First-principles data

formula, space group, functional, remark, result, observed
CsFeTiO4, Cm, r2SCAN+U, -, largest atomic moment 3.76 μB; magnetisation 0.00 T; lead of parallel spins over the best other order -8 meV per magnetic atom, -
orthorhombic MnLi2OSe, "Imma, no. 74", r2SCAN meta-GGA, -, largest atomic moment 3.78 μB; magnetisation 0.00 T; lead of parallel spins over the best other order -215.9 meV per magnetic atom, -
cubic TcVF6, "Fm-3m, no. 225", r2SCAN+U, -, largest atomic moment 2.09 μB; magnetisation 0.00 T; lead of parallel spins over the best other order -233.9 meV per magnetic atom, -
tetragonal VBa2Si2O7I, "P4bm, no. 100", r2SCAN+U, -, largest atomic moment 1.51 μB; magnetisation 0.00 T; lead of parallel spins over the best other order -5 meV per magnetic atom, -
cubic FeBiRa2O6, "Fm-3m, no. 225", r2SCAN+U, -, largest atomic moment 3.94 μB; magnetisation 0.00 T; lead of parallel spins over the best other order -123 meV per magnetic atom, -
monoclinic VMnK2O4, "Pc, no. 7", r2SCAN+U, -, largest atomic moment 3.95 μB; magnetisation 0.00 T; lead of parallel spins over the best other order -15 meV per magnetic atom, -
Ba2SrCoO4, C2/c, r2SCAN+U, the magnetic order is undecided, largest atomic moment 2.30 μB; magnetisation 0.25 T; lead of parallel spins over the best other order 0.0 meV per magnetic atom, -
orthorhombic BeCrTiB3, "Pbam, no. 55", r2SCAN meta-GGA, the magnetic order is undecided, largest atomic moment 1.52 μB; magnetisation 0.29 T; size of the spin polarisation at Fermi level 38 %, -
monoclinic V2NiS4, "C2/m, no. 12", r2SCAN meta-GGA, -, largest atomic moment 1.57 μB; magnetisation 0.21 T; size of the spin polarisation at Fermi level 100 %; lead of parallel spins over the best other order -61 meV per magnetic atom, -
monoclinic NiCr4Sb5, "C2, no. 5", r2SCAN meta-GGA, -, largest atomic moment 3.33 μB; magnetisation 0.00 T; size of the spin polarisation at Fermi level 0.0 %; lead of parallel spins over the best other order -7 meV per magnetic atom, -
cubic PdNiF6, "Fm-3m, no. 225", r2SCAN+U, -, largest atomic moment 1.69 μB; magnetisation 0.00 T; lead of parallel spins over the best other order -28 meV per magnetic atom, "PdNiF6 (LiSbF6 type, R-3): saturation moment per atom 0.177 μB (4.2 K, magnetization vs 1/H)"
tetragonal gadolinium dicarbide, -, r2SCAN meta-GGA, -, largest atomic moment 6.93 μB; magnetisation 0.00 T; size of the spin polarisation at Fermi level 0.0 %; lead of parallel spins over the best other order -20 meV per magnetic atom, -
dolerophanite (copper(II) oxysulfate), -, r2SCAN+rVV10, -, largest atomic moment 0.65 μB; magnetisation 0.00 T; lead of parallel spins over the best other order -11 meV per magnetic atom, "ordered moment 0.86 μB (monoclinic dolerophanite, for Cu, 1.5 K, neutron powder diffraction); CuS0.5O2.5 (alloy, C2/m): saturation moment per atom 0.0575 μB (along b, 1.5 K, neutron diffraction)"
cubic Pd3O4, "Pm-3n, no. 223", DFT (PBE), -, largest atomic moment 0.08 μB; magnetisation 0.07 T; size of the spin polarisation at Fermi level 22 %; lead of parallel spins over the best other order 1 meV per magnetic atom, -
tetragonal Rb2CrCl4 (dirubidium tetrachlorochromate), "I4/mmm, no. 139", r2SCAN meta-GGA, -, largest atomic moment 3.50 μB; magnetisation 0.23 T; lead of parallel spins over the best other order 0.0 meV per magnetic atom, "ordered moment 3.8 μB (K2NiF4 type, for Cr, 4.3 K, neutron scattering); Rb2CrCl4 (phase not stated): saturation magnetisation 0.227 T"
triclinic PtAgF6, "P-1, no. 2", HSE06 hybrid DFT, -, largest atomic moment 0.63 μB; magnetisation 0.00 T; lead of parallel spins over the best other order 0.0 meV per magnetic atom, -
triclinic Cr3FeMn4F20, "P-1, no. 2", HSE06 hybrid DFT, -, largest atomic moment 4.19 μB; magnetisation 0.76 T; lead of parallel spins over the best other order -19 meV per magnetic atom, -
monoclinic Fe4Rb2O7, "C2/m, no. 12", r2SCAN+U, -, largest atomic moment 3.98 μB; magnetisation 0.00 T; lead of parallel spins over the best other order -178 meV per magnetic atom, -
cubic IrCoFeMn, "F-43m, no. 216", r2SCAN meta-GGA, -, largest atomic moment 3.49 μB; magnetisation 2.04 T; size of the spin polarisation at Fermi level 95 %; lead of parallel spins over the best other order 73 meV per magnetic atom, -
orthorhombic MnSmB2, "Pnma, no. 62", r2SCAN meta-GGA, 4f moments left out, largest atomic moment 2.64 μB; magnetisation 0.49 T; size of the spin polarisation at Fermi level 60 %; lead of parallel spins over the best other order 19 meV per magnetic atom, -
monoclinic GaMn3N3, "Cm, no. 8", r2SCAN meta-GGA, -, largest atomic moment 3.50 μB; magnetisation 0.00 T; size of the spin polarisation at Fermi level 0.0 %; lead of parallel spins over the best other order -295 meV per magnetic atom, -
MnSnO2, Cc, r2SCAN+U, -, largest atomic moment 3.96 μB; magnetisation 0.00 T; lead of parallel spins over the best other order -55 meV per magnetic atom, -
K2Na2Lu3FeO8, C2/m, r2SCAN+U, -, largest atomic moment 4.04 μB; magnetisation 0.00 T; lead of parallel spins over the best other order -4 meV per magnetic atom, -
monoclinic AuFeK2Cl6, "P21/c, no. 14", r2SCAN+rVV10, -, largest atomic moment 3.94 μB; magnetisation 0.00 T; lead of parallel spins over the best other order -9 meV per magnetic atom, -